First-principles data

DFT-r2SCAN gives Ti3InN (titanium indium nitride) (space group Pm-3m, #221) (ε_[001] = -0.8%, uniaxial) a strain-induced change in total energy of -0.655 meV/atom and a uniaxial stress (tension positive) of 1.191 GPa. DFT-PBEsol predicts that the Ba-Au-Zn compound BaAu5Zn (space group I-4m2, #119) has a theoretical electronic band gap of 0.00 eV. DFT-r2SCAN gives Ti3Ge (titanium germanide) (space group Pm-3n, #223) a volume per atom of 16.0 Å^3/atom. PET-OMat-S (machine-learned potential) gives cubic perovskite cesium manganese chloride (ε_biax = +3% in the (001) plane) a strain-induced change in total energy of 7.492 meV/atom and an average in-plane stress (σxx + σyy)/2 (tensile > 0) of 1.363 GPa. DFT-r2SCAN predicts that SeO2Br2 (space group P4/mmm, #123) has a theoretical electronic band gap of 0.00 eV. PET-MAD-S 1.6 (machine-learned potential) predicts that the Fr-Rb-Au compound Fr3RbAu4 (space group Pmmm, #47) has an enthalpy of formation of -0.23 eV per atom. Experimentally, SnS (Pnma) has a volume of 24.19 Å³/atom (diffraction). DFT-PBEsol predicts that tin monosulfide (SnS) (space group P6_3/mmc, #194) has a volume per atom of 23.7 Å^3/atom. DFT-r2SCAN predicts that a two-dimensional (2D) nanosheet of cadmium iodide (CdI2) has an electron affinity χ of 3.77 eV. MS1 predicts that HfZr2Si2 (space group P3m1) (remark: doubtful: it includes the strain energy of another functional's geometry) has an enthalpy of formation of -0.16 eV per atom. DD-r2SCANH gives MgGa2HfO6 (magnesium gallium hafnium oxide) (space group R3, #146) (ε_[0001] = +3%, uniaxial) a theoretical Eg (direct) of 6.248 eV. mBEEF predicts that AuSi4As2 (space group C2/m, #12) has a density of states within about 0.2 eV of the Fermi energy of 0.268 states/eV per atom. DFT-r2SCAN predicts that ordered PuAs0.75P0.25 (space group Pm-3m, #221) has an enthalpy of formation of -1.50 eV per atom.